Simulation summary

CdCl2-type NiI2 / vdW-DF-cx / spin moment of Ni: 1.17 μB; vs experiment: ordered moment = 1.6 μB (for Ni, 4.2 K, neutron diffraction)
B1 RbCl / revTPSS (remark: without LO-TO splitting) / highest zone-center phonon: 102 cm⁻¹; vs experiment: RbCl (Fm-3m): highest zone-centre phonon = 118 cm⁻¹ (film, far-infrared transmission)